| Crystal | Symmetry | Case | Method | Remark | Result | measured |
|---|---|---|---|---|---|---|
| MgGeAs2 | I-42d | - | DFT-PBEsol | - | lowest zone-centre optic mode frequency (negative when imaginary) 62.50 cm^-1; orientation-averaged phonon thermal conductivity at room temperature 8.916 W m⁻¹ K⁻¹; lattice thermal conductivity perpendicular to the c axis at room temperature 8.798 W m⁻¹ K⁻¹; κph ∥ c at room temperature 9.152 W m⁻¹ K⁻¹; lattice thermal conductivity (κxx + κyy + κzz)/3 at room temperature with one isotope per element 9.051 W m⁻¹ K⁻¹ | - |
| hexagonal Li3Sb | - | - | DFT-PBEsol | - | V/N 19.3 A^3/atom | volume = 19.88 Å³/atom (diffraction) |
| RbO3I | R3m | - | SevenNet-0 (machine-learned potential) | - | V/N 20.0 A^3/atom | RbO3I (Pm-3m): volume = 18.47 Å³/atom (diffraction) |
| HfSiO4 | I4_1/amd | - | PET-OMAD-S (machine-learned potential) | - | Hill-averaged shear modulus GH 107.6 GPa; VRH-averaged elastic modulus E 278.0 GPa; elastic modulus C11 418.2 GPa; elastic modulus C12 63.48 GPa; elastic modulus C13 147.3 GPa; elastic modulus C33 471.8 GPa | Young's modulus = 297 GPa (powder, nanoindentation) |
| ceria (CeO2) | Fm-3m | - | WC | - | calculated min. direct gap 2.055 eV | smallest direct gap = 3.27 eV (cubic fluorite, powder, UV-vis absorption) |
| hexagonal GaN | - | +1.6% (11-20) biaxial strain, out-of-plane dimension fixed | DFT-PBEsol | without LO-TO splitting | highest-frequency Γ mode without LO–TO splitting 649 cm^-1 | unstrained GaN (P63mc): highest zone-centre phonon = 692 cm⁻¹ (300 K, inelastic x-ray scattering) |
| ZB InP | - | - | DFT-PBEsol | - | Hill-averaged shear modulus GH 32.03 GPa; VRH-averaged elastic modulus E 82.81 GPa; elastic modulus C11 94.39 GPa; elastic modulus C12 52.67 GPa; elastic modulus C44 42.70 GPa | shear modulus = 33 GPa, Young's modulus = 86 GPa, C11 = 102.2 GPa (zinc blende, 300 K), C12 = 57.6 GPa (single crystal, 298 K), C44 = 46 GPa (single crystal, 298 K) |
| B3 BeSe | - | - | GW (G₀W₀@PBE) | - | calculated min. direct gap 5.749 eV | smallest direct gap = 5.5 eV (zincblende, direct gap at zone centre) |